With r²SCAN, we obtain for Zr<sub>2</sub>CSn MAX phase a lattice constant a of 3.379 Å, a lattice constant c of 14.63 Å, a density of 7.186 g/cm³, a mean distance to the nearest neighbour of 2.512 Å, a shortest distance from Zr to its first shell of neighbours of 2.315 Å and a longest distance from Zr to its first shell of neighbours of 2.315 Å. Measurements on Zr2CSn (P63/mmc) find a = 3.358, c = 14.57 Å (211 MAX phase) and a density of 7.16 g/cm³ (211 MAX phase, theoretical density from lattice parameters).

With rev-vdW-DF2, we obtain for 2H-WTe<sub>2</sub> (+0.75% biaxial strain in the (0001) plane) a lattice constant a of 3.562 Å, a lattice constant c of 14.06 Å, a density of 9.437 g/cm³, a mean distance to the nearest neighbour of 2.741 Å, a shortest distance from Te to its first shell of neighbours of 2.741 Å and a longest distance from Te to its first shell of neighbours of 2.741 Å. When unstrained WTe2 (orthorhombic, Pmn21) is measured, the density is 9.51 g/cm³.

With PBEsol, we obtain for AuNiSe<sub>2</sub> [Amm2, No. 38] (at 3 GPa) a lattice constant a of 16.87 Å, a lattice constant b of 3.761 Å, a lattice constant c of 7.505 Å, a density of 8.652 g/cm³, a mean distance to the nearest neighbour of 2.366 Å and a shortest distance from Se to its first shell of neighbours of 2.300 Å.

With PBE+D3(BJ), we obtain for LaNbS<sub>4</sub> [Cm, No. 8] (at 1.5 GPa) a lattice constant a of 10.72 Å, a lattice constant b of 3.637 Å, a lattice constant c of 6.920 Å, a density of 4.725 g/cm³, a mean distance to the nearest neighbour of 2.411 Å and a shortest distance from Nb to its first shell of neighbours of 2.362 Å.

With PBEsol, we obtain for Pb2HfSnO6 [Amm2] a lattice constant a of 4.110 Å, a lattice constant b of 8.179 Å, a lattice constant c of 8.248 Å, a density of 9.674 g/cm³ and a mean distance to the nearest neighbour of 2.134 Å.

With PBE, we obtain for Hf3NbFe8 [P3m1] (no spin) a lattice constant a of 4.814 Å, a density of 11.18 g/cm³ and a mean distance to the nearest neighbour of 2.520 Å.

With PBEsol, we obtain for B27 FeB (+0.8% biaxial strain in the (001) plane) a lattice constant a of 5.400 Å, a lattice constant b of 2.962 Å, a lattice constant c of 3.945 Å, a density of 7.016 g/cm³, a mean distance to the nearest neighbour of 1.958 Å and a shortest distance from B to its first shell of neighbours of 1.797 Å. Experiment gives FeB (Pnma) a = 5.502, b = 2.948, c = 4.06 Å (300 K, diffraction, on the paper's own axes). Experiment gives unstrained FeB (Pnma) a density of 6.75 g/cm³.

With PBE, we obtain for Ta2W3MoN6 [Amm2] a lattice constant a of 5.776 Å, a lattice constant b of 2.901 Å, a lattice constant c of 15.09 Å, a density of 14.36 g/cm³, a mean distance to the nearest neighbour of 2.199 Å and a shortest distance from N to its first shell of neighbours of 2.180 Å.